SnZnTl2S4 [C2, No. 5] by GLLB-SC => orientationally averaged effective hole mass (harmonic average) 0.796 m_0
ordered WTe1.25S0.75 [Cm, No. 8] by HSE06 => orientationally averaged effective hole mass (harmonic average) 1.282 m_0
Ga2SiSe [I-42d] by LDA => orientationally averaged effective hole mass (harmonic average) 0.146 m_0
ZnP2 [Pna21] by r2SCAN (remark: doubtful) => orientationally averaged effective hole mass (harmonic average) 0.411 m_0 [experimental value: ZnP2 (P21/c): hole mass 4.27 m_e (along a, exciton reflectivity and transmission spectra)]
GaAgOS [P2_1/c, No. 14] by HLE17 => orientationally averaged effective hole mass (harmonic average) 1.882 m_0
ordered Na0.5Li0.5Mg2InSe4 [Pm, No. 6] by PBEsol (remark: doubtful) => orientationally averaged effective hole mass (harmonic average) 0.808 m_0
CoO8Cl2 [R-3] by rVV10 (remark: doubtful: differences from other cells or methods may come from unequal k-meshes, smearings or other settings) => orientationally averaged effective hole mass (harmonic average) 7.658 m_0
AuZnRbTe2 [Cmme, No. 67] by OFR2 => orientationally averaged effective hole mass (harmonic average) 0.603 m_0
Pt2Te2Se3S5 [P1] by AK13 (remark: doubtful) => orientationally averaged effective hole mass (harmonic average) 1.084 m_0
ordered SbSe1.5S0.5 [Cm, No. 8] by rVV10 => orientationally averaged effective hole mass (harmonic average) 0.269 m_0, enthalpy of mixing ΔH_mix from the C2/m end members SbSe2 and SbS2 -0.524 meV/atom
GaAgMg2S4 [I-42m, No. 121] by r2SCAN+rVV10 => orientationally averaged effective hole mass (harmonic average) 1.963 m_0, optical transition energy (median) 7.018 eV
Ga2Al2Mn3YO12 [C2/m, No. 12] by PBEsol (remark: not the ground state; doubtful) => orientationally averaged effective hole mass (harmonic average) 2.589 m_0
ordered Hf0.75Ti0.25Se2 [P1, No. 1] by r2SCAN => orientationally averaged effective hole mass (harmonic average) 0.295 m_0, enthalpy of mixing ΔH_mix from the Pca21 end members HfSe2 and TiSe2 8.127 meV/atom
AlB2P2As [C2, No. 5] by r2SCAN => orientationally averaged effective hole mass (harmonic average) 0.265 m_0
SnBi2O5 [Cmc2_1, No. 36] by r2SCAN (remark: doubtful) => orientationally averaged effective hole mass (harmonic average) 3.874 m_0
ZnSrO2 [Pna2_1, No. 33] by r2SCAN (remark: doubtful) => orientationally averaged effective hole mass (harmonic average) 5.525 m_0